Simulation summary

HgSnSeTe (space group Pmc2<sub>1</sub>, no. 26)
functional: optB86b-vdW
volume per atom: 28.2 Å3/atom

InHg<sub>2</sub>CuSe<sub>4</sub> (space group I-42m, no. 121)
functional: N12
volume per atom: 26.8 Å3/atom

calcium zirconium oxide (CaZrO<sub>3</sub>) (space group R3c, no. 161)
functional: SevenNet-0+D3(BJ) (machine-learned potential)
volume per atom: 13.4 Å3/atom
experiment: CaZrO3 (Pm-3m): volume 12.99 Å³/atom (diffraction)

CaNiC2 (space group Amm2)
functional: PBEsol
volume per atom: 12.2 Å3/atom

Zr3Ir2In3 (space group P-62m)
functional: MS2
volume per atom: 19.8 Å3/atom

SnPd<sub>4</sub> (space group P2/m, no. 10)
functional: SCAN+rVV10
volume per atom: 17.1 Å3/atom

In<sub>2</sub>Pt (space group Fm-3m, no. 225), +2.25% uniaxial strain along [110]
functional: HSE06
volume per atom: 22.1 Å3/atom
experiment: unstrained In2Pt (Fm-3m): volume 21.48 Å³/atom (diffraction)

Hg<sub>2</sub>BeTe<sub>3</sub> (space group P3m1, no. 156)
functional: PET-MAD-S 1.6 (machine-learned potential)
volume per atom: 31.1 Å3/atom

FeSi-type AlPd
functional: PBEsol
volume per atom: 14.3 Å3/atom

InSc<sub>6</sub>N<sub>7</sub> (space group R-3, no. 148)
functional: PET-OMat-S (machine-learned potential)
volume per atom: 11.7 Å3/atom

Mg6Cu2AuBi3 (space group Immm)
functional: HSE06
volume per atom: 22.3 Å3/atom

Al<sub>3</sub>Pt<sub>2</sub>Pd (space group P4/mmm, no. 123)
functional: r²SCAN+rVV10
volume per atom: 14.2 Å3/atom

K3InP2 (space group Ibam)
functional: MACE-MPA-0 (machine-learned potential)
volume per atom: 32.3 Å3/atom

Pd<sub>5</sub>V (space group Cmmm, no. 65)
functional: HSE06
volume per atom: 14.9 Å3/atom

RhIrW<sub>2</sub> (space group Pmm2, no. 25)
functional: r²SCAN+SOC
volume per atom: 14.8 Å3/atom

W<sub>2</sub>Ta<sub>3</sub> (space group I4/mmm, no. 139)
functional: r2SCAN
volume per atom: 17.0 Å3/atom

iron monoaluminide (FeAl) (space group Pm-3m, no. 221)
functional: HSE06
remark: doubtful
volume per atom: 13.4 Å3/atom
experiment: volume 12.32 Å³/atom (diffraction)

Sc2PN (space group P4/mmm)
functional: HSE12
volume per atom: 15.1 Å3/atom

Ga<sub>2</sub>Mg<sub>6</sub>Sr (space group P4/mmm, no. 123)
functional: TM
remark: doubtful: the cell isn't fully relaxed
volume per atom: 22.9 Å3/atom

ordered Cd<sub>0.75</sub>Hg<sub>0.25</sub>S<sub>0.25</sub>Se<sub>0.75</sub> (space group Pm, no. 6)
functional: PET-MAD-S 1.6 (machine-learned potential)
volume per atom: 28.2 Å3/atom

CdPd<sub>2</sub>Zr (space group Fm-3m, no. 225)
functional: LDA
volume per atom: 16.6 Å3/atom

AgAl<sub>2</sub>Sc<sub>3</sub>Se<sub>8</sub> (space group R3m, no. 160)
functional: r²SCAN+D3(BJ)-ATM+SOC
volume per atom: 23.6 Å3/atom

CoRuZrSc (space group P4mm, no. 99)
functional: PBEsol
volume per atom: 15.8 Å3/atom

B2 ZnY (space group Pm-3m, no. 221)
functional: PBEsol
volume per atom: 21.8 Å3/atom
experiment: volume 22.56 Å³/atom (diffraction)

AgCuBa<sub>2</sub>O<sub>3</sub> (space group Cm, no. 8)
functional: MACE-MPA-0+D3(BJ) (machine-learned potential)
volume per atom: 22.2 Å3/atom

ordered Mg<sub>0.4</sub>Cd<sub>0.2</sub>Zn<sub>0.4</sub>Se (space group I-4m2, no. 119)
functional: PET-OMAD-S (machine-learned potential)
volume per atom: 25.0 Å3/atom

Ni<sub>3</sub>W (space group R-3m, no. 166)
functional: MACE-MPA-0 (machine-learned potential)
volume per atom: 12.0 Å3/atom

AlLa<sub>2</sub>Ge (space group C2, no. 5)
functional: PET-MAD-S 1.6 (machine-learned potential)
volume per atom: 27.9 Å3/atom

Ru<sub>3</sub>MoSi<sub>2</sub> (space group P4/mmm, no. 123)
functional: HSE12s
volume per atom: 12.7 Å3/atom

W4NbC5 (space group Amm2)
functional: PBEsol
volume per atom: 10.5 Å3/atom

Zr3HfN4 (space group Pmm2)
functional: SevenNet-0 (machine-learned potential)
volume per atom: 12.1 Å3/atom

Cu<sub>2</sub>SrO<sub>2</sub> (space group I4<sub>1</sub>/amd, no. 141), -1% uniaxial strain along [001]
functional: rigid-ion Morse (force field)
remark: doubtful: it relaxed to a cell whose proportions differ from the given one's by over 8%
volume per atom: 13.6 Å3/atom